DFT results

With PBE+D3, we obtain for Mn4Nb2O9 in P-3c1 (remark: D3 may have made this false) a spin magnetic moment μ_S on the manganese atom of 3.94 μ_B. Experimentally, Mn4Nb2O9 (P-3c1) has an ordered moment of 5 μB (trigonal, for Mn, 4.2 K).
With vdW-DF-cx, we obtain for manganese aluminate spinel a spin magnetic moment μ_S on the manganese atom of 3.84 μ_B. In the lab, it shows an ordered moment of 3.3 μB (spinel, for Mn, neutron diffraction).
With SCAN, we obtain for manganosite (manganese(II) oxide) a spin magnetic moment μ_S on the manganese atom of 4.17 μ_B. In the lab, it shows an ordered moment of 5 μB (for Mn, neutron diffraction).
With r2SCAN+rVV10, we obtain for manganese(II) bromide in P-3m1 a spin magnetic moment μ_S on the manganese atom of 4.49 μ_B. In experiments on MnBr2 (P-3m1), the ordered moment is 5 μB (CdI2 type, for Mn).
Calculations on CuMnO2 in C2/m with r2SCAN+D3 yield a spin magnetic moment μ_S on the manganese atom of 3.25 μ_B. In experiments on CuMnO2 (C2/m), the ordered moment is 3.03 μB (for Mn, roughly, at 4 K, by neutron diffraction, on a powder).
With revPBE, we obtain for MnPS3 in C2/m (remark: it relaxed far from the starting structure) a spin magnetic moment μ_S on the manganese atom of 4.26 μ_B. When MnPS3 (C2/m) is measured, the ordered moment is 4.43 μB (monoclinic layered, antiferromagnetic, for Mn, neutron powder diffraction).
Calculations on Bi2MnTe4 in R-3m with r2SCAN+D3 (remark: D3 may have made this false) yield a spin magnetic moment μ_S on the manganese atom of 4.47 μ_B. As measured, Bi2MnTe4 (R-3m) has an ordered moment of 4.04 μB (for Mn, 10 K, neutron powder diffraction).
Calculations on alpha-manganese molybdate with PBEsol yield a spin magnetic moment μ_S on the manganese atom of 3.85 μ_B.
With vdW-DF-cx, we obtain for tetragonal dimanganese antimonide in P4/nmm a spin magnetic moment μ_S on the manganese atom of 3.14 μ_B. Measurements on it find an ordered moment of 2.13 μB (Cu2Sb type, for Mn, Mn I site).
Calculations on Ga4Mn in Im-3m with rev-vdW-DF2 yield a spin magnetic moment μ_S on the manganese atom of 1.15 μ_B. Experiment gives it an ordered moment of 0.8 μB (cubic PtHg4 type, for Mn, 1.5 K, neutron powder diffraction).
Calculations on spinel MnFe2O4 in Fd-3m with PBEsol yield a spin magnetic moment μ_S on the manganese atom of 2.83 μ_B and a spin magnetic moment μ_S on the iron atom of 3.51 μ_B. In the lab, it shows an ordered moment of 4.6 μB (spinel, powder, for Mn, 4.2 K, mean over tetrahedral A site, about 81% Mn, rest Fe, neutron diffraction) and an ordered moment of 3.78 μB (spinel, for Fe, 300 K, octahedral B site, neutron diffraction).
With BLYP, we obtain for CuAu-I-type platinum manganese a spin magnetic moment μ_S on the manganese atom of 3.74 μ_B. Experiment gives it an ordered moment of 4.3 μB (tetragonal, for Mn, 290 K).
Calculations on MnGeO3 in Pbca with vdW-DF2 yield a spin magnetic moment μ_S on the manganese atom of 4.07 μ_B. Experiment gives MnGeO3 (Pbca) an ordered moment of 4.27 μB (orthorhombic, for Mn, 1.1 K, Mn II site).
Calculations on rutile manganese(II) fluoride in P42/mnm with MS2 yield a spin magnetic moment μ_S on the manganese atom of 4.20 μ_B. Measurements on MnF2 (P42/mnm) find an ordered moment of 5.04 μB (rutile, single crystal, for Mn, high-energy nonresonant magnetic x-ray diffraction).
With r2SCAN+rVV10, we obtain for BaMnO3 in P63mc a spin magnetic moment μ_S on the manganese atom of 2.38 μ_B. As measured, BaMnO3 (P63/mmc) has an ordered moment of 1.31 μB (for Mn, 1.7 K, neutron powder diffraction).
With r2SCAN, we obtain for orthorhombic perovskite sodium manganese trifluoride a spin magnetic moment μ_S on the manganese atom of 4.22 μ_B.